{"compound": "AlBaGeH", "space_group": "P3m1, #156", "experiment": "volume = 21.32 Å³/atom (300 K, diffraction)", "method": "CHGNet 0.3.0+D3(BJ) (machine-learned potential)", "mean atomic volume [Å³/atom]": 20.8}
{"compound": "In2AlAs3", "space_group": "I-4m2", "method": "PET-OMAD-S (machine-learned potential)", "mean atomic volume [Å³/atom]": 26.3}
{"compound": "cubic ZrC", "experiment": "volume = 12.98 Å³/atom (298 K, diffraction)", "method": "BLYP", "mean atomic volume [Å³/atom]": 13.5}
{"compound": "NaH", "space_group": "Fm3̄m, #225", "experiment": "volume = 14.53 Å³/atom (diffraction)", "method": "PBEsol", "mean atomic volume [Å³/atom]": 13.7}
{"compound": "LuN₂", "space_group": "Fm3̄m, #225", "method": "PBEsol", "mean atomic volume [Å³/atom]": 12.3}
{"compound": "CaF2-type Ga₂Pt", "experiment": "volume = 17.21 Å³/atom (diffraction)", "method": "PBEsol", "mean atomic volume [Å³/atom]": 17.3}
{"compound": "Y3PbC", "space_group": "Pm-3m", "method": "rev-vdW-DF2", "mean atomic volume [Å³/atom]": 23.6}
{"compound": "Ru₂AlTi", "space_group": "P4/mmm, #123", "method": "r2SCAN", "mean atomic volume [Å³/atom]": 13.9}